How well do first-principles methods describe SbAs (R3m)?

### Lattice constant a
| source | value | notes |
|---|---|---|
| PBE0 | 4.029 Å | calculated |
| r2SCANh | 4.037 Å | calculated |
| GGA-PBEsol | 4.057 Å | calculated |
| rev-vdW-DF2 | 4.09 Å | calculated |
| r2SCAN+D4 | 4.053 Å | calculated |
| BEEF-vdW | 4.089 Å | calculated |
| revPBE | 4.112 Å | calculated |
| PBE+D3 | 4.063 Å | calculated |
| r2SCAN+rVV10 | 4.056 Å | calculated |
| HSE06 hybrid DFT | 4.041 Å | calculated |
| DFT-LDA | 4.03 Å | calculated |
| r2SCAN meta-GGA | 4.068 Å | calculated |
| HSEsol | 4.017 Å | calculated |
| GGA-PBE | 4.103 Å | calculated |
| lab | 4.066 Å | single crystal, 295 K, single-crystal X-ray diffraction |

### Band gap
| source | value | notes |
|---|---|---|
| rVV10 | 0.00 eV | calculated |
| r2SCAN+D4 | 0.00 eV | calculated |
| HSE06, on the r2SCAN+rVV10 structure | 0.00 eV | calculated |
| optB88-vdW | 0.00 eV | calculated |
| mBJ, on the r2SCAN+rVV10 structure | 0.00 eV | calculated |
| PW91 | 0.00 eV | calculated |
| TASK, on the r2SCAN+rVV10 structure | 0.00 eV | calculated |
| GGA-PBEsol | 0.00 eV | calculated |
| HSE06 with spin-orbit coupling, on the r2SCAN+rVV10 structure | 0.00 eV | calculated |
| vdW-DF3-opt2 | 0.00 eV | calculated |
| GGA-PBE | 0.00 eV | calculated |
| mBJ | 0.00 eV | calculated |
| rev-vdW-DF2 | 0.00 eV | calculated |
| HSE06 hybrid DFT | 0.00 eV | calculated |
| lab | 0 eV | metallic, no gap |

### Lattice constant c
| source | value | notes |
|---|---|---|
| vdW-DF-cx | 10.64 Å | calculated |
| SCAN | 10.6 Å | calculated |
| MS2 | 10.57 Å | calculated |
| r2SCAN meta-GGA | 11.09 Å | calculated |
| GGA-PBEsol | 10.52 Å | calculated |
| PBE0 | 11.28 Å | calculated |
| HSE06 hybrid DFT | 10.81 Å | calculated |
| optB88-vdW | 11.15 Å | calculated |
| optB86b-vdW | 10.84 Å | calculated |
| GGA-PBE | 10.97 Å | calculated |
| OFR2 | 10.72 Å | calculated |
| DFT-LDA | 10.44 Å | calculated |
| revPBE | 11.41 Å | calculated |
| vdW-DF3-opt2 | 10.87 Å | calculated |
| lab | 10.889 Å | single crystal, 295 K, single-crystal X-ray diffraction |